[r²SCAN] AuZr28Sc8C32SCl6 in #156: volume = 14 Å³/atom
[r²SCAN] Pd2TbCaP2 in #194: volume = 19 Å³/atom
[r²SCAN] TaN in #194: volume = 11 Å³/atom; vs observed: volume = 9.89 Å³/atom (diffraction)
[r²SCAN] Ti8ON7 in #225: volume = 10 Å³/atom
[r²SCAN] Nb2La2C3 in #11: volume = 19 Å³/atom
[r²SCAN] Sc2Zr2GeS8 in C2/m: volume = 23 Å³/atom
[r²SCAN] Sr2KSi2PN6 in #14: volume = 14 Å³/atom
[PBEsol] Zr8Hf8C12F9 in #164: volume = 13 Å³/atom
[r²SCAN] Ti8CN4 in #115: volume = 12 Å³/atom
[r²SCAN] V4HfLu3O12 in #11: volume = 11 Å³/atom
[r²SCAN] ordered ScGa2.5Al0.5O6 in #4: volume = 11 Å³/atom
[r2SCAN+rVV10] MgPS3F in #148: volume = 21 Å³/atom
[r²SCAN] RbNaY2O4 in P-6m2: volume = 16 Å³/atom
[r²SCAN] K3Ba70(BO3)24P23 in P-3m1: volume = 23 Å³/atom
[PBEsol] Au3BaCs in #63: volume = 31 Å³/atom
[r²SCAN] NbAl in P4/mmm: volume = 17 Å³/atom
[r²SCAN] MgB4 in #62: volume = 9 Å³/atom; vs observed: volume = 9.04 Å³/atom (diffraction)
[r²SCAN] Sr2HfO4 in Pbam: volume = 15 Å³/atom
[r2SCAN+rVV10] Y2Mn3Te3O18 in R-3c: volume = 12 Å³/atom
[r²SCAN] Sr2CuVO6 in Fm-3m: volume = 11 Å³/atom
[r²SCAN] Sc6CsTe8 in #10: volume = 33 Å³/atom
[r2SCAN+rVV10] Al2IrMg in #123: volume = 16 Å³/atom
[r2SCAN+rVV10] PbPtZr in #216: volume = 22 Å³/atom
[r²SCAN] GaSi3C3N in R3m: volume = 11 Å³/atom